Simulation summary

Within LAK, trigonal HfAg2As2 (space group No. 164) is found to have a density of states within about 0.2 eV of the Fermi level of 0.066 states/eV per atom.

Within HSE, TaIr (space group P4/mmm) is found to have a density of states within about 0.2 eV of the Fermi level of 0.606 states/eV per atom, a mean Fermi velocity of 7.499 10⁵ m/s, a shear modulus (Hill average) of 119.5 GPa, a Young's modulus (Hill average) of 316.9 GPa, an elastic constant C11 of 473.6 GPa and an elastic constant C12 of 207.6 GPa.

Within MS-PBEl, tetragonal VWTa4 (space group No. 123) is found to have a density of states within about 0.2 eV of the Fermi level of 1.217 states/eV per atom.

tetragonal Cu2VTiGe4 (space group No. 99) was studied in DFT-LDA, where its density of states within about 0.2 eV of the Fermi level equals 0.312 states/eV per atom.

cubic AlAgPtRu (space group No. 216) was studied in TM, where its density of states within about 0.2 eV of the Fermi level equals 0.928 states/eV per atom and its mean Fermi velocity equals 3.416 10⁵ m/s.

orthorhombic AlIrMoW (space group No. 47) was studied in r2SCAN+SOC, where its density of states within about 0.2 eV of the Fermi level equals 0.444 states/eV per atom.

orthorhombic CoMo2B2 (space group No. 71) ((001) plane strained biaxially by +1%) was studied in r²SCAN, where its density of states within about 0.2 eV of the Fermi level equals 0.522 states/eV per atom, its energy relative to the unstrained cell equals 4.116 meV/atom and its mean in-plane stress, positive in tension equals 6.410 GPa.

Within AM05, orthorhombic Sn2CuAu2Co (space group No. 71) (remark: not the ground state) is found to have a density of states within about 0.2 eV of the Fermi level of 0.644 states/eV per atom, a spin polarisation near the Fermi level of -34.13 % and a largest spin moment on one atom of 0.857 μB.

Within r²SCAN, trigonal Al2Pt2LaZn (space group No. 164) is found to have a density of states within about 0.2 eV of the Fermi level of 0.394 states/eV per atom.

tetragonal GaZr4Si (space group No. 97) was studied in MS2, where its density of states within about 0.2 eV of the Fermi level equals 0.757 states/eV per atom.

Within optPBE-vdW, monoclinic RhNb (space group No. 10) is found to have a density of states within about 0.2 eV of the Fermi level of 1.036 states/eV per atom.

AgAl (space group Pmma) was studied in HSE, where its density of states within about 0.2 eV of the Fermi level equals 0.141 states/eV per atom.

Within r2SCAN+D3(BJ)-ATM, trigonal Al2CuPt3 (space group No. 156) ((0001) plane strained biaxially by +1.2%) is found to have a density of states within about 0.2 eV of the Fermi level of 0.453 states/eV per atom, an energy relative to the unstrained cell of 3.560 meV/atom and a mean in-plane stress, positive in tension of 3.194 GPa.

cubic Pt (space group No. 225) ((111) in-plane biaxial strain of +2.25%, no out-of-plane cell relaxation) was studied in r2SCAN+SOC, where its density of states within about 0.2 eV of the Fermi level equals 1.653 states/eV per atom, its mean Fermi velocity equals 3.879 10⁵ m/s, its Drude plasma energy (mean over directions) equals 7.154 eV, its Drude plasma energy (in the basal plane) equals 7.005 eV, its Drude plasma energy (along c) equals 7.444 eV and its resistivity times mean free path, ρλ (mean over directions) equals 4.649 10⁻¹⁶ Ω m². As measured, unstrained Pt (Fm-3m) has a plasma energy of 6.6 eV (300 K, infrared Drude fit) and a plasma energy of 5.15 eV (Drude fit by eye to infrared optical constants).

Within optB88-vdW, orthorhombic Cu2SiSe3 (space group No. 44) (at a pressure of 0.5 GPa) is found to have a density of states within about 0.2 eV of the Fermi level of 0.122 states/eV per atom.

Within r2SCAN+SOC, ZrOsSi (space group P-62m) (on the lattice of ZrOsGe) is found to have a density of states within about 0.2 eV of the Fermi level of 0.459 states/eV per atom.

Within r2SCAN+rVV10, PtCu3 (space group Pm-3m) (+2% uniaxial strain along [110]) is found to have a density of states within about 0.2 eV of the Fermi level of 0.438 states/eV per atom and a mean Fermi velocity of 6.035 10⁵ m/s.

tetragonal Al2Ru3W (space group No. 123) ((100) plane strained biaxially by -1%) was studied in HISS, where its density of states within about 0.2 eV of the Fermi level equals 0.250 states/eV per atom and its mean in-plane stress, positive in tension equals -4.545 GPa.

Within HSE, hexagonal Nb4B2SnS (space group No. 187) is found to have a density of states within about 0.2 eV of the Fermi level of 0.316 states/eV per atom.

Within HISS, rhombohedral Mo2Si3C5 (space group No. 160) is found to have a density of states within about 0.2 eV of the Fermi level of 0.278 states/eV per atom.

tetragonal Sn2Co (space group No. 140) (under uniaxial strain of +2.4% in the [100] direction, other dimensions fixed) was studied in GGA-PBEsol, where its density of states within about 0.2 eV of the Fermi level equals 0.494 states/eV per atom, its energy relative to the unstrained cell equals 6.882 meV/atom and its uniaxial stress, positive in tension equals 5.062 GPa.

Within BLYP, rhombohedral PbGeSi8 (space group No. 160) is found to have a density of states within about 0.2 eV of the Fermi level of 0.104 states/eV per atom.

Within HSE12, rhombohedral Al4CuAg (space group No. 166) (fixed RuCuAl4 cell) is found to have a density of states within about 0.2 eV of the Fermi level of 0.226 states/eV per atom.

tetragonal PdRh (space group No. 123) was studied in vdW-DF2, where its density of states within about 0.2 eV of the Fermi level equals 2.106 states/eV per atom and its mean Fermi velocity equals 2.924 10⁵ m/s.

tetragonal AlMn3Cr2 (space group No. 123) (at a pressure of 5 GPa) was studied in optB88-vdW, where its density of states within about 0.2 eV of the Fermi level equals 0.655 states/eV per atom.

cubic AlBa3O (space group No. 221) (fixed Ca3AlO cell) was studied in HSE, where its density of states within about 0.2 eV of the Fermi level equals 0.651 states/eV per atom.

Within DFT-LDA, tetragonal In6Ir (space group No. 123) ((110) plane strained biaxially by -3%) is found to have a density of states within about 0.2 eV of the Fermi level of 0.439 states/eV per atom.

Within GGA-PBEsol, orthorhombic V5Ge (space group No. 65) (at a pressure of 10 GPa) is found to have a density of states within about 0.2 eV of the Fermi level of 0.874 states/eV per atom.

orthorhombic CuPtLaCa (space group No. 38) was studied in HSE, where its density of states within about 0.2 eV of the Fermi level equals 0.559 states/eV per atom and its mean Fermi velocity equals 4.146 10⁵ m/s.

Within DFT-LDA, monoclinic ZnIn (space group No. 12) is found to have a density of states within about 0.2 eV of the Fermi level of 0.340 states/eV per atom and a mean Fermi velocity of 13.69 10⁵ m/s.

rhombohedral AlCo3Ti2 (space group No. 166) was studied in r²SCAN, where its density of states within about 0.2 eV of the Fermi level equals 0.847 states/eV per atom.

Within SCAN, hexagonal HfTa2B6 (space group No. 191) is found to have a density of states within about 0.2 eV of the Fermi level of 0.248 states/eV per atom.